Computed values

| crystal | symmetry | system | measured | functional | remark | result |
|---|---|---|---|---|---|---|
| SnTe | Fm-3m | on the lattice of GeTe | - | r²SCAN | doubtful | density of states within about 0.2 eV of the Fermi level 0.077 states/eV per atom |
| CdMgSe₂ | P6₃mc, #186 | constrained to the MgZnSe₂ lattice | - | PET-MAD-S 1.6 (machine-learned potential) | - | lowest optical phonon at the zone centre (negative if imaginary) 22.57 cm⁻¹ |
| Sr4GeSeTe4 | R3m | - | - | MACE-MPA-0 (machine-learned potential) | without LO-TO splitting | highest zone-center phonon 162 cm-1 |
| Ge₄SSe₂Te | Pm, #6 | +1.5% strain applied along the [010] axis | - | HSE06@PBE | - | calculated smallest direct gap 0.868 eV |
| InN₂Sc | P4/mmm, #123 | - | - | LDA | - | shear modulus (Hill average) 126.7 GPa; Young's modulus (Hill average) 315.8 GPa; elastic constant C11 403.0 GPa; elastic constant C12 93.51 GPa; elastic constant C13 135.7 GPa |
| MgO₂Zn | P3m1, #156 | - | - | SevenNet-l3i5 (machine-learned potential) | - | energy relative to the C2 structure -17.80 meV/atom |
| Al₂NP | P4̄m2, #115 | constrained to the Ga₂NP lattice | - | RPBE | - | lowest optical phonon at the zone centre (negative if imaginary) 200.7 cm⁻¹ |
| AgO₂Sc | P6₃/mmc, #194 | - | AgO2Sc (R-3m): optical gap 3.8 eV (powder, diffuse reflectance) | HSEsol | - | calculated band gap 3.64 eV |
| Ni₄O₁₂Ti₃Tl | R3̄, #148 | - | - | PBE+U | - | magnetic moment 0.35 μB/atom |
| Li6CdO4 | P42/nmc | - | - | PBEsol+U | - | hole mass (harmonic mean over directions) 1.646 m_e |
| CdO₃Zn₂ | Cmc2₁, #36 | +2% equibiaxial strain in (001) | - | GGA-PBE | without LO-TO splitting | highest zone-center phonon 481 cm-1 |
| Si₅Sn | P3m1, #156 | under biaxial strain of +2.4% in the (0001) plane, other dimensions fixed | - | HSE06 | - | calculated smallest direct gap 0.880 eV |
| BeO | F4̄3m, #216 | - | BeO (P63mc): band gap 10.6 eV | GW (G0W0 from PBE) | - | calculated band gap 9.35 eV |
| CoGe₇Ni₇Si | Cm, #8 | - | - | GGA-PBEsol | - | lattice constant a 10.59 Å; lattice constant b 6.769 Å; lattice constant c 5.757 Å; density 8.098 g/cm³; mean distance to the nearest neighbour 2.313 Å; β of the conventional cell 90.04 ° |
| GeSiTi | F222, #22 | under uniaxial strain of +3% in the [100] direction, other dimensions fixed | - | GGA-PBE | - | density of states within about 0.2 eV of the Fermi level 0.356 states/eV per atom |
| AlBN₂ | R3m, #160 | - | - | GW (G0W0 from PBE) | - | calculated smallest direct gap 5.570 eV |
| S₂SeZn₃ | P3m1, #156 | +2.4% equibiaxial strain in (0001) | - | GGA-PBEsol | - | energy relative to the unstrained cell 10.10 meV/atom; mean in-plane stress, positive in tension 3.347 GPa |
| tau-B₆Ni₂₀Ti₃ | - | - | a = 10.577 Å (Cr23C6 type (tau)) | GGA-PBE | - | lattice constant a 10.51 Å |
| Ti4Ga2CN | P-3m1 | - | - | GGA-PBE | - | calculated band gap 0.00 eV |
| Ag₂CuIn | P3m1, #156 | - | - | GGA-PBEsol | - | volume 16.9 Å³/atom |
| anti-Ruddlesden-Popper Sr4Sb2O | I4/mmm | - | - | PBEsol+D3 | - | calculated band gap 0.97 eV |
| K2PbPBr | Cmmm | - | - | PET-OMAD-S (machine-learned potential) | without LO-TO splitting | highest zone-center phonon 214 cm-1 |
| A15 SiV₃ | Pm3̄n, #223 | - | - | LDA | - | density of states within about 0.2 eV of the Fermi level 1.556 states/eV per atom |
| In₆SSe₅ | - | 2D form, +2% in-plane biaxial strain | - | MS2 | - | ionization potential 6.05 eV |